DFT results

Compound	Symmetry	observed	Method	Remark	Result
Na₂AuAs	Cmcm	-	hybrid DFT (HSE06)	-	calculated least direct gap 0.79 eV
Co2FeAl	Fm-3m	-	DFT (r2SCAN)	-	density 7.36 g/cm³; energy above competing phases -8 meV/atom; cohesive energy 4.82 eV/atom; states at Fermi level 0.23 per eV per atom
LuVGe	I4/mmm	-	DFT (r2SCAN)	-	largest atomic moment 1.98 μB; magnetisation 0.00 T; size of the spin polarisation at Fermi level 0.0 %
K₂ZrS₃	Cmc2₁	-	DFT (PBE)	-	density 2.47 g/cm³; energy above competing phases -120 meV/atom; cohesive energy 4.36 eV/atom
tantalum carbosulfide	P3m1	-	r2SCAN+rVV10	-	volume 15.8 Å³/atom
rubidium germanium bromide	R3m	-	DD-r2SCANH with spin-orbit coupling	-	excess of the least direct gap over the band gap by DD-r2SCANH 0.00 eV
SrTcSbF	P4/nmm	-	DFT (r2SCAN)	the magnetic order is undecided	magnetic moment 0.26 μB/atom
Rb₃AlAs₂	Ibam	-	r2SCAN+rVV10	-	magnetic moment 0.00 μB/atom
cubic potassium hexafluorosilicate	-	optical gap 9.6 eV (powder, 7.3 K, exciton peak in synchrotron VUV luminescence excitation spectrum)	DFT (r2SCAN)	-	calculated least direct gap 8.60 eV
Li₂MnN₂	I4̄	-	r2SCAN+rVV10	-	density 3.01 g/cm³; energy above competing phases 143 meV/atom; cohesive energy 3.80 eV/atom
HfVF₆	Fm3̄m	volume 16.25 Å³/atom (diffraction)	DFT (PBE)	-	volume 17.2 Å³/atom
LiVO₂F	Cc	-	r2SCAN+rVV10	-	magnetic moment 0.20 μB/atom
Cr2V3O6	C2/m	-	r2SCAN+U	-	formation energy -2.13 eV/atom
V(P₂)(SO₄)	P4/n	-	r2SCAN+U	-	density 2.37 g/cm³
bismuth tellurochloride	P6₃mc	-	r2SCAN+rVV10	-	density 6.23 g/cm³; energy above competing phases -27 meV/atom; cohesive energy 2.84 eV/atom
K4MnOF4	R3m	-	DFT (r2SCAN)	-	density 2.92 g/cm³; cohesive energy 3.96 eV/atom
trichloroisocyanuric acid	R32	-	r2SCAN+D4	-	calculated band gap 3.62 eV
V4SiSb2	I4/mcm	-	DFT (PBE)	-	formation energy -0.30 eV/atom
Na₁.₅Li₁.₅CrF₆ garnet	-	-	r2SCAN+U	the magnetic order is undecided	largest atomic moment 2.42 μB; magnetisation 0.30 T
LiCr(BF₄)F₂	P1̄	-	r2SCAN+U	-	density 2.45 g/cm³; energy above competing phases 85 meV/atom
La3Au4Si4	Immm	-	DFT (r2SCAN)	-	mean linear thermal expansion at 300 K in the full quasi-harmonic approximation by r2SCAN 13.1 10⁻⁶/K; share of the positive part of the expansion at 300 K that modes with a negative Grüneisen parameter cancel, by r2SCAN 0.0 %
aluminum phosphate	Cc	AlPO4 (hexagonal, P3121): formation enthalpy -1734 kJ/mol (298.15 K)	r2SCAN0	-	formation energy -2.93 eV/atom
MnSn2F6	Pnnm	-	r2SCAN+U	-	formation energy -2.58 eV/atom
NaLaS₄	P4/nbm	-	r2SCANh	-	volume 22.6 Å³/atom